First-principles data

crystal  space group  case  method  remark  result  experiment
BiAg2AsSe4  Imma  at a pressure of 3 GPa  PBEsol  -  DOS within ~0.4 eV of EF 0.177 states/eV per atom  -
ordered Hf0.25Zr0.75Si2  P-1  -  HSE06  -  DOS within ~0.4 eV of EF 0.224 states/eV per atom  -
Ta3VMn4Co8  Pm-3m  -  optB86b-vdW  -  DOS within ~0.4 eV of EF 0.851 states/eV per atom; spin polarization near EF 13.01 %; maximum local spin moment 3.179 Bohr magnetons  -
C8H6N2O2Te4  P-1  -  rVV10  -  DOS within ~0.4 eV of EF 0.104 states/eV per atom  -
Pd18Ta2Cd3Li  I4mm  -  HSE06  -  DOS within ~0.4 eV of EF 0.433 states/eV per atom  -
Y3La3P2As4  C2  uniaxial strain ∥ [010]: +3%, transverse dimensions constant  PBEsol  -  DOS within ~0.4 eV of EF 0.161 states/eV per atom; E_strained − E_unstrained 9.445 meV/atom; stress along the uniaxial loading direction (positive for tension) 3.920 GPa  -
CrNb3C2N2  P3m1  spins antiparallel between neighbouring (10-10) planes  r2SCAN  -  DOS within ~0.4 eV of EF 0.421 states/eV per atom; maximum local spin moment 2.030 Bohr magnetons  -
In5B3As5Sb3  R3m  -  rMS-RPBEl  -  DOS within ~0.4 eV of EF 0.187 states/eV per atom  -
ordered Zr0.5Ti0.5MnCu4Ga2  I4/mmm  -  OFR2  -  DOS within ~0.4 eV of EF 0.359 states/eV per atom; spin polarization near EF 11.43 %; maximum local spin moment 3.755 Bohr magnetons  -
W4Te7S  Pm  -  r²SCAN+rVV10  -  DOS within ~0.4 eV of EF 0.229 states/eV per atom  -
Sc3As2Se  P63/mmc  -  WC  -  DOS within ~0.4 eV of EF 0.328 states/eV per atom  -
In3AsSb2  P-3m1  uniaxial strain ∥ [0001]: +1.6%, transverse dimensions constant  OFR2  -  DOS within ~0.4 eV of EF 0.536 states/eV per atom  -
AlW2Nb  P4/mmm  P4/mmm configuration, 33% heteroatomic pairs  PBEsol  -  DOS within ~0.4 eV of EF 0.732 states/eV per atom; energy relative to the ordered I4/mmm structure -66.33 meV/atom  -
manganese diphosphide  P6/mmm  -  MS0  not the ground state; doubtful: this method may have relaxed the cell to another structure than the given one  DOS within ~0.4 eV of EF 0.481 states/eV per atom; spin polarization near EF 14.05 %; maximum local spin moment 4.469 Bohr magnetons  -
Ni6Ru4Co3Fe  Pm  -  PBEsol  -  DOS within ~0.4 eV of EF 1.352 states/eV per atom; spin polarization near EF -4.00 %; maximum local spin moment 2.353 Bohr magnetons  -
Ta6WMo5  Immm  -  r²SCAN+rVV10  -  DOS within ~0.4 eV of EF 0.734 states/eV per atom  -
orthorhombic MnCoSi  Pnma  +3% biaxial strain in the (001) plane, other dimensions held  AM05  -  DOS within ~0.4 eV of EF 0.663 states/eV per atom; spin polarization near EF -27.77 %; maximum local spin moment 2.949 Bohr magnetons  unstrained MnCoSi (Pnma): ordered moment 2.2 μB (for Mn, roughly, in the non-collinear state)
Y2Cu4As5  I4/mmm  -  r2SCAN  -  DOS within ~0.4 eV of EF 0.299 states/eV per atom  -
Ta4WMo3  Pmmm  -  WC  -  DOS within ~0.4 eV of EF 0.773 states/eV per atom  -
Au3PdCsC6N6  P312  -  vdW-DF2  doubtful: the average over energy may be far from the value at the Fermi level itself, and can even change the other way  DOS within ~0.4 eV of EF 0.330 states/eV per atom  -
Pt7Mn  I4/mmm  uniaxial strain ∥ [001]: +2.25%, transverse dimensions constant  PBEsol  -  DOS within ~0.4 eV of EF 1.157 states/eV per atom; maximum local spin moment 3.870 Bohr magnetons  -
Fe3Ru2Pt4Ni3  P2/m  -  PBEsol  not the ground state  DOS within ~0.4 eV of EF 1.194 states/eV per atom; spin polarization near EF -0.79 %; maximum local spin moment 2.918 Bohr magnetons  -
Au8Fe3  C2/m  spin polarization neglected  r2SCAN  doubtful: the average over energy may be far from the value at the Fermi level itself, and can even change the other way  DOS within ~0.4 eV of EF 1.501 states/eV per atom  -
TiS2  C2/m  -  r²SCAN+rVV10  -  DOS within ~0.4 eV of EF 0.157 states/eV per atom  -
InBa2Te4  P21/m  -  WC  -  DOS within ~0.4 eV of EF 0.093 states/eV per atom  -
Al4NP2Sb  Ima2  -  PBEsol  -  DOS within ~0.4 eV of EF 0.254 states/eV per atom; E_rel (reference: Pm ordering, 46% unlike pairs) 13.25 meV/atom  -
WPSe5  C2/c  -  PBEsol  -  DOS within ~0.4 eV of EF 0.454 states/eV per atom  -
Sc3SiSe2  C2/m  atomic ordering with Immm symmetry  r2SCAN  -  DOS within ~0.4 eV of EF 0.344 states/eV per atom; energy relative to the ordered C2/c structure 2.181 meV/atom  -
Ti3Ir2NiIn2Si  Ama2  -  HSE06  -  DOS within ~0.4 eV of EF 0.240 states/eV per atom  -
Nb2RuIrO8  Imm2  -  AM05  -  DOS within ~0.4 eV of EF 0.336 states/eV per atom; spin polarization near EF -16.90 %; maximum local spin moment 0.384 Bohr magnetons  -
AlZnCo2Rh2Ti2  P-4m2  P-4m2 configuration, 100% heteroatomic pairs  r2SCAN  -  DOS within ~0.4 eV of EF 0.587 states/eV per atom  -
MoW2NbS8  P3m1  -  r²SCAN+rVV10  -  DOS within ~0.4 eV of EF 0.196 states/eV per atom; arithmetic mean of the Voigt and Reuss shear moduli 37.74 GPa; VRH Young's modulus 93.16 GPa; elastic stiffness constant C11 230.0 GPa; elastic stiffness constant C12 63.56 GPa; elastic stiffness constant C13 9.69 GPa  -